CuScTe2 (C2/m)
functional: HSE06+D3
magnetic moment: 0.00 μB/atom

LuSF (R$\bar{3}$m, #166)
functional: r²SCAN
highest vibration at Γ, without the longitudinal shift: 472 cm⁻¹
strongest Raman line between 120 and 400 cm⁻¹: 221 cm⁻¹
scattering efficiency of the strongest Raman line between 120 and 400 cm⁻¹: 277.4 10⁻⁹ per cm and steradian
scattering efficiency of all the Raman lines between 120 and 400 cm⁻¹, longitudinal ones aside: 339.1 10⁻⁹ per cm and steradian
share of the strongest Raman line between 120 and 400 cm⁻¹ in the spectrum's area: 81 %

SrCu$_2$GeSe$_4$ (Ama2, #40)
functional: HSE06
calculated least direct gap: 1.95 eV
density: 5.18 g/cm³
energy above competing phases: -12 meV/atom
observed: density = 5.279 g/cm³ (orthorhombic, single crystal, from X-ray cell)

NaCa$_2$Mg$_5$Pd$_2$ (P4/mbm, #127)
functional: r²SCAN
formation energy: -0.33 eV/atom

Ag$_2$SnTeI$_2$ (R3m, #160)
functional: r²SCAN
density: 5.70 g/cm³
energy above competing phases: 48 meV/atom
cohesive energy: 2.57 eV/atom

SrIF (P6$_3$/mmc, #194)
functional: r2SCAN, of the electrons alone, at long wavelengths
refractive index: 1.844
birefringence: 0.008

BaCd$_2$P$_2$ (P$\bar{3}$m1, #164)
functional: DD-RSH-CAM with spin-orbit coupling
calculated band gap: 1.52 eV
observed: band gap = 1.51 eV (extrapolated with Varshni's formula, for 0 K, by photoluminescence)

TiTa$_2$SnH$_2$ (Pmmm, #47)
functional: r²SCAN
volume: 13.0 Å³/atom